DFT results

CsIrS2 (P-3m1) by SevenNet-l3i5 (machine-learned potential) → V/N 23.5 Å³ per atom
Cu1 S3 Sc1 Sn1 (No. 36) by PBEsol → V/N 19.2 Å³ per atom
As5 B1 In4 (No. 160) by GFN1-xTB (tight binding) → V/N 24.9 Å³ per atom
Ag1 Cu1 Ge1 Hg1 S4 (No. 82) by PBEsol → V/N 20.9 Å³ per atom
Al1 Cd3 O6 Sc1 (No. 160), at a pressure of 4 GPa by r2SCANh → V/N 12.9 Å³ per atom
Au6 Bi1 Sb3 Sn2 (No. 38) by r²SCAN → V/N 23.6 Å³ per atom
Mg4CuAl (I422) by PET-OMat-S (machine-learned potential) → V/N 19.6 Å³ per atom
Ag2 Pb1 S4 Sr1 (No. 121), ε_[100] = +1.5%, uniaxial by PBEsol → V/N 22.8 Å³ per atom
aluminum oxide (No. 36), under biaxial strain of +1% in the (001) plane by rigid-ion Morse (force field) → V/N 12.1 Å³ per atom [measured: unstrained Al2O3 (R-3c): volume 8.48 Å³/atom (diffraction)]
Na2 Pd3 (No. 71) by BEEF-vdW → V/N 21.5 Å³ per atom
gallium niobate (No. 12), under biaxial strain of +3% in the (010) plane by PBEsol → V/N 12.9 Å³ per atom [measured: unstrained GaNbO4 (C2): volume 12.59 Å³/atom (diffraction)]
Cd1 In2 N4 Si1 (No. 121), at a pressure of 10 GPa by PBEsol → V/N 12.8 Å³ per atom
mercury telluride (No. 136) by LDA+U+SOC → V/N 34.9 Å³ per atom [measured: HgTe (F-43m): volume 33.70 Å³/atom (diffraction)]
Al2 Ca1 Pb1 Pt1 (No. 42) by r2SCAN+SOC → V/N 21.6 Å³ per atom
Br1 Cl5 Li2 Sn2 (No. 1) by HSE06 → V/N 27.2 Å³ per atom
BeH2 (I-42d), -1.2% uniaxial strain along [100] by PET-OMAD-S+D3(BJ) (machine-learned potential) → V/N 7.0 Å³ per atom [measured: unstrained BeH2 (Ibam): volume 8.09 Å³/atom (diffraction)]
Al1 B6 N4 P3 (No. 160), under biaxial strain of -1.5% in the (0001) plane by r²SCAN → V/N 8.9 Å³ per atom
Cd1 Pb4 Se3 Te2 (No. 8) by PET-MAD-S 1.6 (machine-learned potential) → V/N 31.1 Å³ per atom
Fe3IrN (Pm-3m) by PET-OMat-S (machine-learned potential) → V/N 11.4 Å³ per atom
Sn3CdSSe3 (R3m) by r²SCAN → V/N 25.9 Å³ per atom
Cl4 Hg1 In2 Pb1 (No. 12) by LDA → V/N 26.4 Å³ per atom
As1 Br6 K1 Li2 (No. 148) by PBEsol → V/N 30.1 Å³ per atom
Cu3AsS4 (P-43m), +2.4% biaxial strain in the (001) plane by PBEsol+D3 → V/N 17.8 Å³ per atom [measured: unstrained Cu3AsS4 (Pmn21): volume 18.37 Å³/atom (diffraction)]
gamma-CsPbI3 (Pnma), +0.5% biaxial strain in the (001) plane by r²SCAN → V/N 46.9 Å³ per atom [measured: unstrained CsPbI3 (Pnma): volume 47.46 Å³/atom (295 K, diffraction)]
rock-salt BaO (Fm-3m), +1% biaxial strain in the (001) plane by r²SCAN → V/N 21.6 Å³ per atom
InSeS (P21/c) by r²SCAN → V/N 26.6 Å³ per atom
Cd3Hg2S5 (I-4m2) by LDA → V/N 24.3 Å³ per atom
Ga1 In1 Te2 (No. 156) by r2SCAN+D3(BJ) → V/N 33.1 Å³ per atom
Al3 Co1 Mg2 (No. 194) by r²SCAN → V/N 16.0 Å³ per atom
Ba4 I2 S1 Te1 (No. 10) by PET-OMat-S (machine-learned potential) → V/N 41.6 Å³ per atom
I2 Se1 Sn3 Te1 (No. 8) by LDA → V/N 33.5 Å³ per atom
H1 Li1 Pr2 S3 (No. 71) by MACE-MPA-0 (machine-learned potential) → V/N 19.1 Å³ per atom